First-principles data

PBEsol run on Ti3TaMo8 (#71) finished: N(E) within ~0.4 eV of EF = 0.748 states/eV per atom, isotropic shear modulus μ (Hill approximation) = 99.35 GPa, Hill Young's modulus EH = 259.4 GPa, Poisson's ratio from the Hill-averaged bulk and shear moduli = 0.305, aggregate compressional wave velocity VP = 6.029 km/s, S-wave velocity of the polycrystalline material = 3.191 km/s
PBEsol run on EuZn2Sn2(100) surface (#129), 9.1 Å thick film finished: E_vac − EF = 3.90 eV
HSE06 run on Li2PbGeSe4(100) surface (#121), 6.8 Å thick film finished: electron affinity = 4.10 eV
PET-OMAD-S+D3(BJ) (machine-learned potential) run on ordered In0.5Al0.5As0.25Sb0.75 (#1) finished: formation energy = -0.05 eV atom⁻¹
HSE06 run on K2Li2ThS4(010) surface (#12), 8.2 Å thick film finished: average distance from each atom to its closest neighbor = 2.546 Å, slab thickness between the outermost nuclei = 6.636 Å, shortest nearest-neighbor distance = 2.280 Å
HSE06 run on Sr2AgGa(010) surface (#38), 4.5 Å thick film finished: E_vac − EF = 2.28 eV
rMS-RPBEl run on LaCO (#12), P replacing C (PC), 1-in-8 replacement (remark: doubtful: it includes the strain energy of another functional's geometry) finished: energy of substitution = 1.30 eV
PBEsol+D3(BJ) run on MgLa2SiO6 (#87) finished: hole effective mass (harmonic mean over directions) = 1.449 m₀
HSE06 run on Sn4Si4CGe7 (#6), neutral Ge vacancy (VGe) (site 2 of 7), simulation box of 32 atoms finished: N(E) within ~0.4 eV of EF = 0.210 states/eV per atom
HSE12s run on Co4Ni(010) surface (#71), 3.5 Å thick film (remark: doubtful: the cells may be in different spin or electronic states, so their differences needn't come from the stated change) finished: N(E) within ~0.2 eV of EF = 0.176 states/eV per atom, spin polarisation near the Fermi level = 26.78 %, maximum atom-resolved spin moment = 2.398 μB
PBEsol run on Ca2Ni6Cu3Ag (#44) finished: formation energy = -0.08 eV atom⁻¹
PBEsol+DMFT run on VFeSb(11-20) surface (#194), 8.7 Å thick film finished: largest lasting magnetic moment of any d shell in the paramagnetic regime = 2.015 μB, largest equal-time local magnetic moment of any d shell = 2.442 μB
HSE06 run on β-PbO (#57), Ta replacing Pb (TaPb), 1-in-16 replacement (remark: doubtful: it includes the strain energy of another functional's geometry) finished: energy of substitution = -0.76 eV
r2SCAN+rVV10 run on TiMnO4 (#13) (remark: not the ground state) finished: calculated VBM–CBM gap = 1.23 eV
PBEsol run on ordered Mo0.125W0.875N (#44) finished: N(E) within ~0.4 eV of EF = 0.342 states/eV per atom, highest zone-center phonon frequency of the computed cell = 610.4 cm-1, energy of mixing ΔE_mix (reference states: MoN and WN, both in space group P63/mmc) = 4.893 meV per atom
HISS run on CuGaO2 (Pna21) finished: calculated widest band gap in the vicinity of the Fermi level = 2.150 eV, calculated highest occupied to lowest unoccupied eigenvalue gap = 2.150 eV [observed: optical gap = 1.47 eV (at an unstated temperature, by diffuse reflectance, on a powder)]